AlLiS2 (space group Pmc21), gap: HSE06, wavelength: 589, thickness: 500 by r²SCAN+rVV10 with independent particles and HSE06's gap => high-frequency dielectric constant ε_∞ in the independent-particle approximation 4.16
KNbSe2 (space group P63/mmc), gap: HSE06, wavelength: 589, thickness: 500 by r²SCAN+rVV10 with independent particles and HSE06's gap => high-frequency dielectric constant ε_∞ in the independent-particle approximation 10.91
ClInLa2Se4 (space group Pbam), gap: HSE06, wavelength: 589, thickness: 500 by r²SCAN+rVV10 with independent particles and HSE06's gap => high-frequency dielectric constant ε_∞ in the independent-particle approximation 8.21
Rb2La3AsS4 (space group R-3m), gap: HSE06, wavelength: 589, thickness: 500 by r²SCAN+rVV10 with independent particles and HSE06's gap => high-frequency dielectric constant ε_∞ in the independent-particle approximation 5.85
K2P2Pt (space group Cmcm), gap: HSE06, wavelength: 589, thickness: 500 by r²SCAN+rVV10 with independent particles and HSE06's gap => high-frequency dielectric constant ε_∞ in the independent-particle approximation 8.53
PoSSe (space group P3m1), gap: HSE06, wavelength: 589, thickness: 500 by r²SCAN+rVV10 with independent particles and HSE06's gap => high-frequency dielectric constant ε_∞ in the independent-particle approximation 16.01
AcBrTe (space group Pnma), gap: HSE06, wavelength: 589, thickness: 500 by r²SCAN+D4 with independent particles and HSE06's gap => high-frequency dielectric constant ε_∞ in the independent-particle approximation 6.50
As2Be2LiNa (space group P4/nmm), gap: HSE06, wavelength: 589, thickness: 500 by r²SCAN+rVV10 with independent particles and HSE06's gap => high-frequency dielectric constant ε_∞ in the independent-particle approximation 8.06
I3Lu2SbSe3 (space group Cm), gap: HSE06, wavelength: 589, thickness: 500 by r²SCAN with independent particles and HSE06's gap => high-frequency dielectric constant ε_∞ in the independent-particle approximation 6.88
La3Cu3Sb4 (space group I-43d), gap: HSE06, wavelength: 589, thickness: 500 by r²SCAN+rVV10 with independent particles and HSE06's gap => high-frequency dielectric constant ε_∞ in the independent-particle approximation 20.64
F2I2Sn (space group Cmce), gap: HSE06, wavelength: 589, thickness: 500 by r²SCAN+rVV10 with independent particles and HSE06's gap => high-frequency dielectric constant ε_∞ in the independent-particle approximation 4.23
zinc-blende CoO (space group F-43m), gap: HSE06, wavelength: 589, thickness: 500 by r²SCAN+U with independent particles and HSE06's gap => high-frequency dielectric constant ε_∞ in the independent-particle approximation 4.26 [lab value: CoO (rocksalt, paramagnetic, Fm-3m): electronic permittivity 5 (single crystal, 300 K, infrared reflectivity fit up to 2000 cm-1)]
enargite-type Cu3PS4, gap: HSE06, wavelength: 589, thickness: 500 by r²SCAN with independent particles and HSE06's gap => high-frequency dielectric constant ε_∞ in the independent-particle approximation 7.76
LiAg2SbS3 (space group Cc), gap: HSE06, wavelength: 589, thickness: 500 by r²SCAN+rVV10 with independent particles and HSE06's gap => high-frequency dielectric constant ε_∞ in the independent-particle approximation 7.11
BaIn2Se4 (space group P4/nbm), gap: HSE06, wavelength: 589, thickness: 500 by r²SCAN with independent particles and HSE06's gap => high-frequency dielectric constant ε_∞ in the independent-particle approximation 5.70
BeCO3 (space group P3121), gap: HSE06, wavelength: 589, thickness: 500 by r²SCAN with independent particles and HSE06's gap => high-frequency dielectric constant ε_∞ in the independent-particle approximation 2.68
LuNa3O5Sn (space group C2/m), gap: HSE06, wavelength: 589, thickness: 500 by r²SCAN with independent particles and HSE06's gap => high-frequency dielectric constant ε_∞ in the independent-particle approximation 3.21
rhombohedral Sb2Te3, gap: HSE06, wavelength: 589, thickness: 500 by r²SCAN+D4 with independent particles and HSE06's gap => high-frequency dielectric constant ε_∞ in the independent-particle approximation 36.30 [lab value: electronic permittivity 51 (in the basal plane, 300 K, infrared reflectance)]
HNaS (space group P21/m), gap: HSE06, wavelength: 589, thickness: 500 by r²SCAN+rVV10 with independent particles and HSE06's gap => high-frequency dielectric constant ε_∞ in the independent-particle approximation 3.31
C8H6O4S2 (space group P-1), gap: HSE06, wavelength: 589, thickness: 500 by r²SCAN+D4 with independent particles and HSE06's gap => high-frequency dielectric constant ε_∞ in the independent-particle approximation 3.65
double perovskite La2O6PtZn, gap: HSE06, wavelength: 589, thickness: 500 by r²SCAN with independent particles and HSE06's gap => high-frequency dielectric constant ε_∞ in the independent-particle approximation 5.25
mixed-valence perovskite AuCsI3, gap: HSE06, wavelength: 589, thickness: 500 by r²SCAN+rVV10 with independent particles and HSE06's gap => high-frequency dielectric constant ε_∞ in the independent-particle approximation 11.53
Cu2S4SnTl2 (space group Ibam), gap: HSE06, wavelength: 589, thickness: 500 by r²SCAN with independent particles and HSE06's gap => high-frequency dielectric constant ε_∞ in the independent-particle approximation 8.17
Cl6CrW (space group P2/m), gap: own, wavelength: 589, thickness: 500 by r²SCAN+U with independent particles and r²SCAN+U's gap => high-frequency dielectric constant ε_∞ in the independent-particle approximation 3.13
double perovskite BiCl6Cs2Cu, gap: HSE06, wavelength: 589, thickness: 500 by r²SCAN+rVV10 with independent particles and HSE06's gap => high-frequency dielectric constant ε_∞ in the independent-particle approximation 4.48
CaK2O4Sn (space group P2/m), gap: HSE06, wavelength: 589, thickness: 500 by r²SCAN with independent particles and HSE06's gap => high-frequency dielectric constant ε_∞ in the independent-particle approximation 3.24
BrClN2Ti2 (space group Pmmn), gap: HSE06, wavelength: 589, thickness: 500 by r²SCAN+D3 with independent particles and HSE06's gap => high-frequency dielectric constant ε_∞ in the independent-particle approximation 7.02
thortveitite-type In2O7Si2, gap: HSE06, wavelength: 589, thickness: 500 by r²SCAN with independent particles and HSE06's gap => high-frequency dielectric constant ε_∞ in the independent-particle approximation 3.02
H2InRb (space group Cmcm), gap: HSE06, wavelength: 589, thickness: 500 by r²SCAN with independent particles and HSE06's gap => high-frequency dielectric constant ε_∞ in the independent-particle approximation 5.37
Ba2NH (space group R-3m), gap: HSE06, wavelength: 589, thickness: 500 by r²SCAN+rVV10 with independent particles and HSE06's gap => high-frequency dielectric constant ε_∞ in the independent-particle approximation 5.76
LaCrO4 (space group P6222), gap: HSE06, wavelength: 589, thickness: 500 by r²SCAN+U with independent particles and HSE06's gap => high-frequency dielectric constant ε_∞ in the independent-particle approximation 3.71
RbZn4As3 (space group P4/mmm), gap: HSE06, wavelength: 589, thickness: 500 by r²SCAN with independent particles and HSE06's gap => high-frequency dielectric constant ε_∞ in the independent-particle approximation 10.12